Calculated properties

Task: estimate the DFT-PBE result for cubic strontium fluoride (+1.5% biaxial strain in the (001) plane, other dimensions held).
Answer: computed lowest direct bandgap 6.734 eV

Q: What does DFT (LDA) give for Y6ScGaN8 (C2/m)?
A: The computed lowest direct bandgap is 0.580 eV.

Q: What does HSE06@PBE give for Si2CO6 (C222) (at 7.5 GPa)?
A: The computed lowest direct bandgap is 8.123 eV.

Task: estimate the GW (G₀W₀@PBE) result for InAlO3 (I4/mcm).
Answer: computed lowest direct bandgap 1.867 eV

Task: estimate the DFT (LDA) result for W2Mo2S3Se5 (Pm) (-1.2% biaxial strain in the (001) plane).
Answer: computed lowest direct bandgap 1.055 eV

Task: estimate the HSE06@PBE result for Cd2ZnS3 (Imm2).
Answer: computed lowest direct bandgap 2.321 eV

Q: What does SCAN give for YbMg2SbBi (P3m1) (-0.75% uniaxial strain along [0001]) (remark: 4f levels left out)?
A: The computed lowest direct bandgap is 1.117 eV.

As measured, Mo0.25W0.75S2 (alloy, P63/mmc) has a band gap of 2.27 eV (1 layer, 300 K, scanning tunnelling spectroscopy).
Q: What does HSE06@PBE give for W3MoS8 (P-6m2) (-2.25% biaxial strain in the (0001) plane)?
A: The computed lowest direct bandgap is 2.405 eV.

Task: estimate the rev-vdW-DF2 result for W2SeTe3 (P3m1) (-2.4% biaxial strain in the (0001) plane).
Answer: computed lowest direct bandgap 1.085 eV

Task: estimate the PBE0@PBE result for K2TaNbO6 (R3m) (+1.5% biaxial strain in the (0001) plane).
Answer: computed lowest direct bandgap 4.902 eV

Task: estimate the DFT-PBEsol result for an atomically thin sheet of molybdenum trioxide.
Answer: computed lowest direct bandgap 2.562 eV

Task: estimate the SCAN result for elpasolite CLLB (Fm-3m).
Answer: computed lowest direct bandgap 4.498 eV

Q: What does HSE06@PBE give for Zr3HfO8 (Amm2) (+1.5% biaxial strain in the (001) plane)?
A: The computed lowest direct bandgap is 5.960 eV.

Task: estimate the HSE06@PBE result for AlBN2 (Pmm2).
Answer: computed lowest direct bandgap 3.828 eV

Q: What does HSE06@PBE give for Li2TaAsO6 (R3) (+2.4% biaxial strain in the (0001) plane, other dimensions held)?
A: The computed lowest direct bandgap is 4.476 eV.

Q: What does PBE0 give for Ta3VO10 (Pm) (+1% biaxial strain in the (001) plane)?
A: The computed lowest direct bandgap is 3.715 eV.

Q: What does DFT (r2SCAN) give for CdZnO2 (R3m) (-1.5% biaxial strain in the (10-10) plane)?
A: The computed lowest direct bandgap is 0.363 eV.

As measured, Cu2O (Pn-3m) has a band gap of 2.1 eV (298 K).
Q: What does DFT-PBEsol give for cuprite (cuprous oxide)?
A: The computed lowest direct bandgap is 0.560 eV.

Q: What does DFT (LDA) give for InGaAl2Se6 (Cm) (+2.4% biaxial strain in the (001) plane, other dimensions held)?
A: The computed lowest direct bandgap is 1.212 eV.

Measurements on unstrained Ga2O3 (β, C2/m) find a smallest direct gap of 4.9 eV (ARPES).
Q: What does HSE06@PBE give for beta-gallium oxide (C2/m) (+3% biaxial strain in the (100) plane)?
A: The computed lowest direct bandgap is 3.843 eV.

Task: estimate the HSE06@PBE result for NaLiP2F12 (R-3m) (on the lattice of NaLiSb2F12).
Answer: computed lowest direct bandgap 8.899 eV

Measurements on AlN (P63mc) find a band gap of 6.2 eV (adamantine, 300 K).
Q: What does GW (G₀W₀@PBE) give for wurtzite aluminum nitride (P63mc)?
A: The computed lowest direct bandgap is 5.545 eV.

Q: What does DFT (r2SCAN) give for InB3N4 (P3m1) (remark: doubtful: the gap is so narrow that the bands may be crossed or inverted)?
A: The computed lowest direct bandgap is 0.093 eV.

Q: What does HSE06@PBE give for KLiTa2O6 (R32) (at 3 GPa)?
A: The computed lowest direct bandgap is 4.481 eV.